Calculated properties

DFT-PBEsol run on Fe3CoPtNi [P3m1], -2.25% biaxial strain in the (0001) plane finished: magnetic moment per atom = 1.52 Bohr magnetons per atom
PET-MAD-S 1.6 (machine-learned potential) run on KI (potassium iodide) [No. 225], uniaxial strain ε = -0.5% along [110] finished: cell volume per atom = 44.2 A^3/atom; vs measured: unstrained KI (Fm-3m): volume 44.09 Å³/atom (diffraction)
PET-MAD-S 1.6+D3(BJ) (machine-learned potential) run on Li3BiTe3 (lithium bismuth telluride) [No. 161] finished: G_Hill = 10.42 GPa, Hill Young's modulus E_H = 26.71 GPa, elastic tensor component C11 = 39.01 GPa, elastic tensor component C12 = 16.07 GPa, elastic tensor component C13 = 11.27 GPa, elastic tensor component C33 = 30.54 GPa
DFT (LDA) run on Hf2CN [R-3m], +3% uniaxial strain along [0001] finished: electronic DOS in a window of about ±0.2 eV centered on the Fermi energy = 0.235 states/eV per atom, mean carrier speed at the Fermi energy = 8.827 10⁵ m/s, energy difference ΔE with respect to the unstrained lattice = 13.79 meV atom⁻¹, uniaxial tensile stress (negative in compression) = 13.08 GPa
MACE-MPA-0 (machine-learned potential) run on ZrTa2C3 (zirconium tantalum carbide) [No. 12], +2.25% isotropic strain within the (001) plane finished: cell volume per atom = 12.1 A^3/atom
DFT-r2SCAN run on alpha-Cr (remark: doubtful) finished: electronic DOS in a window of about ±0.2 eV centered on the Fermi energy = 0.600 states/eV per atom, mean carrier speed at the Fermi energy = 5.663 10⁵ m/s, G_Hill = 141.7 GPa, Hill Young's modulus E_H = 363.6 GPa, elastic tensor component C11 = 543.3 GPa, elastic tensor component C12 = 147.5 GPa; vs measured: shear modulus 115.4 GPa, Young's modulus 279.1 GPa (293 K), C11 346 GPa (single crystal), C12 66 GPa (single crystal)
DFT-PBE run on CHf2Si [No. 59], under 3 GPa pressure finished: cell volume per atom = 15.5 A^3/atom
vdW-DF-cx run on Zr2HfO6 (zirconium hafnium oxide) [No. 139] finished: calculated smallest valence-to-conduction band gap at the same k-point = 3.540 eV
DFT-PBE run on LaSc2S4Cl [P4/mmm] (remark: without LO-TO splitting) finished: highest optical phonon frequency at Γ = 327 1/cm
DFT-PBE run on fct CoPt finished: magnetic moment per atom = 1.10 Bohr magnetons per atom; vs measured: net moment 1.2 μB/atom
DFT-PBE run on RbKCd2F6 (rubidium potassium cadmium fluoride) [No. 225] finished: cell volume per atom = 17.9 A^3/atom
WC run on RbCuMnN2 (rubidium copper manganese nitride) [No. 115] (remark: doubtful: it includes the strain energy of another functional's geometry) finished: ΔE_f = 0.04 eV/atom
DFT-PBEsol run on Ir-Al compound Ir15Al4 [No. 123], same cell size and shape as Co15Al4 finished: electronic DOS in a window of about ±0.4 eV centered on the Fermi energy = 0.641 states/eV per atom
PET-MAD-S 1.6 (machine-learned potential) run on Ba3Ti2O7 (barium titanium oxide) [No. 42], +2% isotropic strain within the (001) plane finished: cell volume per atom = 14.8 A^3/atom
PBE+U run on AgTl4MnF9 (silver thallium manganese fluoride) [No. 26] finished: ΔE_f = -2.14 eV/atom
DFT-PBEsol run on Th2BiN2 (thorium bismuth nitride) [No. 139], under 4 GPa pressure finished: cell volume per atom = 21.5 A^3/atom; vs measured: Th2BiN2 (I4/mmm) at ambient pressure: volume 22.62 Å³/atom (diffraction)